r2SCAN meta-GGA predicts that SrCdAl3 [I-4m2] has a modulus of rigidity (G) of 41 GPa and a Young's modulus of elasticity of 99 GPa.

r2SCAN+D4 predicts that rhombohedral Ta<sub>2</sub>Mo<sub>2</sub>O<sub>11</sub> [R-3m, No. 166] has a modulus of rigidity (G) of 27 GPa and a Young's modulus of elasticity of 70 GPa.

r2SCAN+rVV10 gives Y<sub>2</sub>C electride [R-3m, No. 166] a modulus of rigidity (G) of 33 GPa and a Young's modulus of elasticity of 85 GPa.

r2SCAN meta-GGA gives alpha″-Fe<sub>8</sub>N a modulus of rigidity (G) of 83 GPa and a Young's modulus of elasticity of 217 GPa.

r2SCAN meta-GGA predicts that rhombohedral Ba<sub>4</sub>LaO<sub>5</sub> [R-3m, No. 166] has a modulus of rigidity (G) of 41 GPa and a Young's modulus of elasticity of 107 GPa.

r2SCAN+U predicts that LiNbO3-type PbNiO<sub>3</sub> has a modulus of rigidity (G) of 69 GPa and a Young's modulus of elasticity of 180 GPa.

r2SCAN+rVV10 predicts that trigonal CsNa<sub>5</sub>As<sub>2</sub> [P3m1, No. 156] has a modulus of rigidity (G) of 9 GPa and a Young's modulus of elasticity of 23 GPa.

r2SCAN meta-GGA gives rhombohedral YInSe<sub>3</sub> [R3m, No. 160] a modulus of rigidity (G) of 16 GPa and a Young's modulus of elasticity of 40 GPa.

r2SCAN+rVV10 predicts that Cu5Ge [R32] has a modulus of rigidity (G) of 47 GPa and a Young's modulus of elasticity of 128 GPa.

r2SCAN+rVV10 predicts that tetragonal Tb<sub>2</sub>AuSb<sub>4</sub> [P-4m2, No. 115] has a modulus of rigidity (G) of 33 GPa and a Young's modulus of elasticity of 85 GPa.

r2SCAN meta-GGA gives triclinic KAg<sub>23</sub>S<sub>8</sub>F<sub>8</sub> [P1, No. 1] a modulus of rigidity (G) of 9 GPa and a Young's modulus of elasticity of 26 GPa.

r2SCAN meta-GGA gives orthorhombic Ta<sub>6</sub>Cr<sub>3</sub>Co<sub>3</sub>C<sub>2</sub> [Imm2, No. 44] a modulus of rigidity (G) of 136 GPa and a Young's modulus of elasticity of 339 GPa.

r2SCAN+rVV10 gives Ti6N5 [C2/m] a modulus of rigidity (G) of 164 GPa and a Young's modulus of elasticity of 404 GPa.

DFT (PBEsol) gives orthorhombic Si<sub>2</sub>Se [Cmcm, No. 63] a modulus of rigidity (G) of 21 GPa and a Young's modulus of elasticity of 52 GPa.

r2SCAN meta-GGA gives triclinic Zn<sub>7</sub>Ta<sub>8</sub>VO<sub>28</sub> [P1, No. 1] a modulus of rigidity (G) of 53 GPa and a Young's modulus of elasticity of 139 GPa.

r2SCAN meta-GGA gives rhombohedral Sm<sub>2</sub>Mg<sub>2</sub>Zn<sub>15</sub> [R-3m, No. 166] a modulus of rigidity (G) of 58 GPa and a Young's modulus of elasticity of 141 GPa.

r2SCAN+U gives triclinic Na<sub>2</sub>Mn<sub>3</sub>O<sub>7</sub> [P-1, No. 2] a modulus of rigidity (G) of 34 GPa and a Young's modulus of elasticity of 90 GPa.

r2SCAN meta-GGA gives tau-Ti<sub>3</sub>Co<sub>20</sub>B<sub>6</sub> a modulus of rigidity (G) of 121 GPa and a Young's modulus of elasticity of 310 GPa.

DFT (PBEsol) gives monoclinic YZr<sub>5</sub>N<sub>6</sub> [C2/m, No. 12] a modulus of rigidity (G) of 157 GPa and a Young's modulus of elasticity of 389 GPa.

r2SCAN meta-GGA predicts that Mo3FeB3 [Cmcm] has a modulus of rigidity (G) of 189 GPa and a Young's modulus of elasticity of 468 GPa.

r2SCAN+rVV10 gives monoclinic Sr<sub>2</sub>(O<sub>2</sub>)F<sub>2</sub> [C2/m, No. 12] a modulus of rigidity (G) of 34 GPa and a Young's modulus of elasticity of 90 GPa.

r2SCAN meta-GGA predicts that Y2IrO6 [P212121] has a modulus of rigidity (G) of 38 GPa and a Young's modulus of elasticity of 98 GPa.

r2SCAN+rVV10 predicts that rhombohedral CaPb<sub>3</sub>Te<sub>4</sub> [R-3m, No. 166] has a modulus of rigidity (G) of 26 GPa and a Young's modulus of elasticity of 65 GPa.

r2SCAN+U gives BaMnO3 [Pm-3m] a modulus of rigidity (G) of 119 GPa and a Young's modulus of elasticity of 290 GPa.

r2SCAN meta-GGA predicts that Pt7Sb [Fm-3m] has a modulus of rigidity (G) of 33 GPa and a Young's modulus of elasticity of 94 GPa.

r2SCAN meta-GGA predicts that β-Ca<sub>2</sub>SiO<sub>4</sub> has a modulus of rigidity (G) of 56 GPa and a Young's modulus of elasticity of 145 GPa. Experimentally, Ca2SiO4 (phase not stated) has a Young's modulus of 140 GPa.

r2SCAN+U gives monoclinic GeVO<sub>2</sub> [C2/m, No. 12] a modulus of rigidity (G) of 63 GPa and a Young's modulus of elasticity of 162 GPa.

DFT-LDA gives FeB-type TiSi [Pnma] a modulus of rigidity (G) of 110 GPa and a Young's modulus of elasticity of 270 GPa. When it is measured, the Young's modulus is 255 GPa (polycrystal, nanoindentation at 50 mN).

r2SCAN meta-GGA predicts that Hf2TiN3 [I4/mmm] has a modulus of rigidity (G) of 168 GPa and a Young's modulus of elasticity of 418 GPa.

r2SCAN meta-GGA gives hexagonal C40 TiSi<sub>2</sub> a modulus of rigidity (G) of 129 GPa and a Young's modulus of elasticity of 301 GPa. Experiment gives TiSi2 (Fddd) a shear modulus of 115 GPa and a Young's modulus of 260 GPa.

r2SCAN+U predicts that orthorhombic Na<sub>2</sub>NiO<sub>2</sub> [Cmc2<sub>1</sub>, No. 36] has a modulus of rigidity (G) of 32 GPa and a Young's modulus of elasticity of 84 GPa.

r2SCAN+rVV10 gives monoclinic Sn<sub>3</sub>SbSe<sub>6</sub> [P2<sub>1</sub>/m, No. 11] a modulus of rigidity (G) of 11 GPa and a Young's modulus of elasticity of 29 GPa.